Simulation summary

According to DFT-PBE, the Ni-Ag-Cu-In compound Ni3AgCuIn (space group No. 187) (under 10 GPa pressure) has a density of states within about 0.2 eV of the Fermi level of 0.599 states/eV per atom.
According to optB88-vdW, PF5 (space group No. 194) (with the lattice vectors of AsF5) (remark: doubtful) has a hole mass (harmonic mean over directions) of 9.181 m_e.
According to DFT (r2SCAN), SnGeSeTe (space group No. 160) (remark: doubtful) has a hole mass (harmonic mean over directions) of 0.145 m_e.
At the DFT-PBEsol level, gray antimony (Sb) ((10-10) biaxial strain, ε = -2.25%) shows a volume of 29 Å³/atom. Measurements on unstrained Sb (R-3m) find a volume of 29.99 Å³/atom (78 K, diffraction).
According to DFT (r2SCAN), InGa2AlAs4 (space group Cm) (remark: doubtful: it includes the strain energy of another functional's geometry) has an energy of formation of -0.5 eV/atom.
At the SevenNet-l3i5 (machine-learned potential) level, SrTeO3 (space group No. 11) shows an energy of formation of -1.9 eV/atom.
At the DFT-PBEsol level, B2 TiRu (remark: without LO-TO splitting) shows a top optical phonon of 228 cm-1.
At the MACE-MPA-0+D3(BJ) (machine-learned potential) level, the sodium lanthanum titanium oxide NaLaTi2O6 (space group No. 123) shows a bulk modulus of 196 GPa.